With DFT (PBEsol), we obtain for cubic Al3InSe4 [Pm-3m, cubic] (+1.6% uniaxial strain along [110]) a density of 5.025 g/cm³, a mean distance to the nearest neighbour of 2.753 Å, a shortest distance from Al to its first shell of neighbours of 2.753 Å, a longest distance from Al to its first shell of neighbours of 2.771 Å and a mean transverse strain of -0.654 %.
With DFT (PBEsol), we obtain for monoclinic HfZr5Ga3N3 [Cm, monoclinic] a density of states within about 0.4 eV of the Fermi level of 0.376 states/eV per atom, a shear modulus (Hill average) of 99.66 GPa, a Young's modulus (Hill average) of 246.5 GPa, a highest zone-centre vibration of the computed cell of 543.7 cm⁻¹, an energy of mixing from Hf2GaN and Zr2GaN in the R3m structure of 0.429 meV/atom and a Poisson's ratio (Hill average) of 0.237.
Calculations on rhombohedral La2IrAg [R3m, rhombohedral] (on the lattice of La2NiAg) with r2SCAN meta-GGA yield a mean distance to the nearest neighbour of 2.947 Å and a mean distance from the Ir site to its 6 nearest neighbours of 2.863 Å.
Calculations on tetragonal Ca2BeN2 [I4/mmm, tetragonal] with LAK yield a volume of 14.7 Å³/atom.
With SevenNet-l3i5 (machine-learned potential), we obtain for tetragonal YCuGa5 [P4/mmm, tetragonal] a bulk modulus of 75 GPa.
With DFT (PBEsol), we obtain for rhombohedral BeCdZn2Se4 [R3m, rhombohedral] (remark: doubtful) a static dielectric constant of 10.2.
Calculations on cubic Ir3Ru [Pm-3m, cubic] with N12 yield a density of states within about 0.2 eV of the Fermi level of 0.963 states/eV per atom, a Drude plasma energy (mean over directions) of 9.861 eV and a resistivity times mean free path, ρλ (mean over directions) of 3.920 10⁻¹⁶ Ω m².
With revM06, we obtain for rhombohedral MgHgTe2 [R3m, rhombohedral] (on the lattice of MgCdTe2) a calculated band gap of 2.52 eV.
Calculations on Ag2CdZrS4 [I-42m] (-1.5% biaxial strain in the (100) plane) with HSE06 hybrid DFT yield a lowest optical phonon at the zone centre (negative if imaginary) of 39.82 cm⁻¹.
With r2SCAN meta-GGA, we obtain for rhombohedral Li4AgCl5 [R3m, rhombohedral] (on the lattice of Li4AgBr5) (remark: without LO-TO splitting) a highest zone-center phonon of 347 cm-1.
With r2SCAN meta-GGA, we obtain for orthorhombic BaMg2Se3 [Immm, orthorhombic] a volume of 26.5 Å³/atom.
Calculations on TaRh [P4/nmm] with PET-OMat-S (machine-learned potential) yield a lowest optical phonon at the zone centre (negative if imaginary) of 109.7 cm⁻¹.
Calculations on Ca3Cd2Al [P4/mmm] with rev-vdW-DF2 (remark: doubtful: it includes the strain energy of another functional's geometry) yield a formation energy of -0.34 eV/atom.
Calculations on monoclinic Sc3Rb2CuO6 [C2/m, monoclinic] with SevenNet-l3i5 (machine-learned potential) yield a formation energy of -2.43 eV/atom.
With HSEsol, we obtain for trigonal SiGe4C [P3m1, trigonal] a volume of 18.3 Å³/atom.
Calculations on monoclinic Nb5Ga [P2/m, monoclinic] (-1.5% uniaxial strain along [100]) with DFT (PBEsol) (remark: doubtful: it relaxed to a cell whose proportions differ from the given one's by over 8%) yield a lowest optical phonon at the zone centre (negative if imaginary) of 99.70 cm⁻¹.
With DFT (PBEsol), we obtain for cubic Cd2Ta2O7 [Fd-3m, cubic] a volume of 12.7 Å³/atom. As measured, it has a volume of 12.71 Å³/atom (diffraction).
With DD-RSH-CAM, we obtain for cubic CaHe2SnF6 [Fm-3m, cubic] a calculated band gap of 13.87 eV.
With DFT (PBEsol), we obtain for Ga5PAs3Sb [Imm2] a volume of 23.2 Å³/atom.
With r2SCAN meta-GGA, we obtain for monoclinic In2GaAlTe4 [C2, monoclinic] an electron effective mass of 0.33 m_e.
With LAK, we obtain for NiSnGe [F-43m] a formation energy of 0.03 eV/atom.
Calculations on rhombohedral SnGeSi3 [R3m, rhombohedral] with r2SCAN+rVV10 yield a formation energy of 0.11 eV/atom.
With HSE06 hybrid DFT, we obtain for rhombohedral BaMg2Sb2O8 [R-3, rhombohedral] a calculated smallest direct gap of 3.998 eV.
Calculations on MgCdHgSe3 [P3m1] with HSE06@PBE yield a calculated band gap of 1.09 eV.